Simulation summary

Calculations on TaNb2C3 in P-6m2 with PET-MAD-S 1.6 (machine-learned potential) yield a ΔEf of -0.6 eV per atom. Calculations on ScInN2 in P4/mmm with GGA-PBEsol yield a bulk modulus B0 of 194 GPa. With MACE-MPA-0 (machine-learned potential), we obtain for A15 V3Sb a cell volume per atom of 15 A^3/atom. Experiment gives V3Sb (Pm-3n) a volume of 14.71 Å³/atom (diffraction). With r2SCAN+D3(BJ), we obtain for a sheet of Ga6TeSe2S3 (uniaxial strain εxx = +0.8%, x ∥ shortest lattice vector) (remark: doubtful) a VBM depth below vacuum of 6.3 eV. Calculations on hafnium tetrabromide in P-43m, No. 215 with rev-vdW-DF2 yield a cell volume per atom of 38 A^3/atom. With GGA-PBE, we obtain for Na3CuCl4 in P-43m, No. 215 (remark: doubtful) a reciprocal of the direction-averaged inverse hole effective mass of 7.559 m_e. With HSE, we obtain for a sheet of ordered Cd0.5Zn0.5Br2 a conduction band minimum below the vacuum level of 3.5 eV. With PBE0, we obtain for ordered K0.5Li0.5HS in P-4m2, No. 115 (under 16 GPa pressure) a calculated direct band gap of 3.731 eV. With r²SCAN, we obtain for ordered NiP0.5As0.5 in P-6m2, No. 187 ((0001) plane strained biaxially by +3%, remaining dimensions unchanged) a density of states within about 0.2 eV of the Fermi energy of 0.512 states/eV per atom. With SevenNet-0 (machine-learned potential), we obtain for HfPt5 in F-43m a lowest zone-center optical phonon frequency (negative if imaginary) of -69.64 cm^-1. With PBE+rVV10L, we obtain for zinc germanium arsenide in R3m, No. 160 a ΔEf of -0.1 eV per atom. As measured, ZnGeAs2 (I-42d) has a formation enthalpy of -73.2 kJ/mol. Calculations on CuAu-ordered Ga0.5Al0.5N with PBE+D3(BJ) (remark: doubtful: the result may owe much to the strain of another method's geometry) yield a calculated band-gap energy of 3.1 eV. With DFT-LDA, we obtain for praseodymium oxychloride in P4/nmm, No. 129 a density of states within about 0.2 eV of the Fermi energy of 3.366 states/eV per atom, a spin polarization ratio near the Fermi energy of 100 % and a maximum site-projected spin moment of 1.899 Bohr magnetons. Calculations on SrCuSb in P6_3/mmc, No. 194 (uniaxial strain ε = -1% along [0001]) with GGA-PBE yield a density of states within about 0.2 eV of the Fermi energy of 0.060 states/eV per atom, an E_strain of 0.406 meV/atom and a uniaxial stress (tension positive) of -0.524 GPa. With GGA-PBE, we obtain for CdHgZn2S4 in P3m1 a cell volume per atom of 23 A^3/atom. With PET-OMAD-S (machine-learned potential), we obtain for Ruddlesden-Popper strontium orthotitanate (under 5 GPa pressure) (remark: without LO-TO splitting) a highest Γ-point phonon frequency of 577 cm^-1. In experiments on Sr2TiO4 (I4/mmm) at ambient pressure, the highest zone-centre phonon is 578 cm⁻¹ (powder, Raman).